orthorhombic Si2H6S (Pnn2)
functional: r2SCAN+rVV10
volume per atom: 13.4 Å3/atom
expt.: Si2H6S (Pbcn): volume = 14.48 Å³/atom (diffraction)

trigonal Zn4FeGaO7 (P3m1)
functional: r2SCAN+U
formation energy: -1.75 eV/atom

cubic CsCo2O6 (Fd-3m)
functional: r²SCAN
net spin moment: 0.56 Bohr magnetons per atom

orthorhombic CsMnO2 (Pnma)
functional: HSE06
net spin moment: 1.00 Bohr magnetons per atom

trigonal TlSc2O3Cl3 (P-3m1)
functional: r2SCAN+rVV10
density ρ: 4.84 g/cc
decomposition energy (negative if stable): 76 meV atom⁻¹
E_coh per atom: 5.10 eV/atom

orthorhombic barium metaborate (Pnnm)
functional: r²SCAN
volume per atom: 11.9 Å3/atom
expt.: BaB2O4 (R3c): volume = 13.73 Å³/atom (293 K, diffraction)

monoclinic Ba2P7Te (C2/m)
functional: r2SCAN+rVV10
net spin moment: 0.00 Bohr magnetons per atom

rhombohedral La2Y4Os9Al3 (R-3m)
functional: r²SCAN
density ρ: 12.09 g/cc
E_coh per atom: 6.33 eV/atom
density of states at the Fermi level: 0.79 per eV per atom